First-principles data

WC run on orthorhombic ordered W0.5Mo0.5Si2 (Cmme), (110) face, slab thickness = 7.8 Å finished: electronic DOS in a window of about ±0.2 eV centered on the Fermi energy = 0.419 states/eV per atom
DFT (PBEsol) run on trigonal NiSi2 (P-3m1), (0001) face, slab thickness = 5.3 Å (remark: doubtful) finished: electronic DOS in a window of about ±0.2 eV centered on the Fermi energy = 0.886 states/eV per atom
DFT (PBE) run on SnCdCl6, V_{Sn}^{0} in a sheet, calculated in a cell of 32 atoms finished: WF = 6.70 eV
DFT (PBE) run on triclinic AlGaS3 (P-1) finished: lattice constant a = 3.644 Å, lattice parameter b = 7.034 Å, lattice parameter c = 7.961 Å
PBE+D3(BJ) run on trigonal ordered Hf0.2Ti0.8Se2 (P-3m1), Ta_{Ti} (site 2 of 2), 1 out of 12 finished: electronic DOS in a window of about ±0.4 eV centered on the Fermi energy = 0.325 states/eV per atom
DFT (PBEsol) run on trigonal Ga2InScO6 (P-3m1), (10-10) face, slab thickness = 8.6 Å finished: surface energy σ = 1.03 J m-2
PET-OMat-S (machine-learned potential) run on tetragonal NiRuSi4 (P4/mmm) (remark: without LO-TO splitting) finished: top zone-centre optical mode = 372 cm⁻¹
DFT (PBEsol) run on cubic BaSrSbVO6 (F-43m) (remark: doubtful) finished: electronic DOS in a window of about ±0.4 eV centered on the Fermi energy = 0.391 states/eV per atom, DOS spin polarization near E_F = 96.77 %
DFT (PBEsol) run on trigonal BiInAuNi2 (P3m1) finished: compression modulus = 115 GPa
PBE+D3(BJ) run on trigonal HfSSe (P3m1), vanadium-on-hafnium substitution, 1 out of 9 (remark: doubtful) finished: net spin magnetic moment per cell = 1.095 μB, maximum site-projected spin moment = 1.186 μB
PET-MAD-S 1.6 (machine-learned potential) run on WMo3Se4Te4 (P3m1), neutral W interstitial, 36-atom cell, from the pure elements (remark: doubtful: it includes the strain energy of another functional's geometry) finished: E_f = 3.41 eV
DFT (PBEsol) run on Al3P2As (Imm2), (010) surface, 5.9 Å film finished: IP = 5.37 eV
RPBE run on tetragonal TiHfSr2O6 (P4/mmm) finished: volume per atom = 13.5 A^3/atom
DFT (PBEsol) run on trigonal ordered Mg0.5Zn0.5O (P3m1), N_{O} (site 1 of 8), 1 out of 24 finished: net spin magnetic moment per cell = 1 μB, maximum site-projected spin moment = 0.649 μB
DFT (PBE) run on rhombohedral Al4In4P4Sb3As (R3m) (remark: doubtful: the gap is so narrow that the bands may be inverted) finished: hole effective mass (harmonic mean over directions) = 0.108 m_0
SevenNet-l3i5 (machine-learned potential) run on ordered Hf0.5Zr0.5Se2, Zr_{Hf}^{0} in a sheet, 36-atom host supercell, chemical potentials taken from the elemental phases finished: E_f = 0.06 eV
MACE-MPA-0 (machine-learned potential) run on tetragonal ordered Sc0.5In0.5N (I4_1/amd) finished: compression modulus = 183 GPa
SevenNet-0 (machine-learned potential) run on rhombohedral AlMg (R-3m) finished: formation energy per atom = 0.03 eV/atom
rev-vdW-DF2 run on rhombohedral Bi2Te3 (R-3m), two-dimensional (2D) nanosheet, layer count 3 finished: IP = 5.19 eV [experimental value: Bi2Te3 (R-3m): ionisation energy 5.3 eV (photoemission threshold)]
WC run on LaCu2Sn2 (P4/nmm) finished: electronic DOS in a window of about ±0.4 eV centered on the Fermi energy = 0.373 states/eV per atom
r²SCAN+D3(BJ) run on monoclinic MoWS3Se (Cm), two-dimensional (2D) nanosheet, layer count 2 finished: hole effective mass (harmonic mean over directions) = 1.142 m_0
SevenNet-l3i5 (machine-learned potential) run on NbW3Te2S2Se4, sheet finished: alloy formation energy referenced to the corresponding NbW3S4Se4 and NbW3Te4Se4 sheets = 7.775 meV/atom
DFT (PBEsol) run on face-centered cubic Pt, (110) face, slab thickness = 4.2 Å (remark: doubtful: it includes the strain energy of another functional's geometry) finished: surface energy σ = 2.41 J m-2 [experimental value: Pt (Fm-3m): mean surface energy 2.28 J/m² (polycrystal)]
DFT (PBE) run on monoclinic Sc5YN6 (C2/m) finished: compression modulus = 189 GPa
SevenNet-l3i5+D3(BJ) (machine-learned potential) run on Pb3SnO4 (Pm) finished: volume per atom = 18.9 A^3/atom
DFT (PBE) run on Ga2TeSe, neutral Se-on-Ga antisite (next to 1 Ga and 3 Te) in a sheet, 64-atom cell, from the pure elements finished: E_f = 2.22 eV
DFT (PBEsol) run on orthorhombic MoGeSi (Pnma) finished: formation energy per atom = -0.37 eV/atom
DFT (PBEsol) run on tetragonal Ga2Zr3 (P4/mbm) finished: lattice constant a = 7.266 Å, lattice parameter c = 3.667 Å, crystal density = 7.087 g cm⁻³, average nearest-neighbor distance = 2.689 Å, shortest interatomic contact = 2.525 Å [experimental value: a = 7.349, c = 3.692 Å (U3Si2 type)]
r²SCAN+D3(BJ)-ATM run on rhombohedral TaHfC2 (R-3m), F_{C}, 1 out of 14 finished: electronic DOS in a window of about ±0.4 eV centered on the Fermi energy = 0.246 states/eV per atom
rev-vdW-DF2 run on trigonal Sc2Ge2Se5 (P-3m1), two-dimensional (2D) nanosheet, layer count 2 finished: CBM depth below vacuum = 5.10 eV
DFT (PBE) run on rock-salt ZrC finished: volume per atom = 13.1 A^3/atom [experimental value: volume 12.98 Å³/atom (298 K, diffraction)]
mBJ run on ferroelectric NbLiO3 finished: theoretical largest E_g near the Fermi energy = 4.191 eV, theoretical electronic gap between occupied and empty levels = 4.191 eV [experimental value: band gap 4.0 eV (approximate)]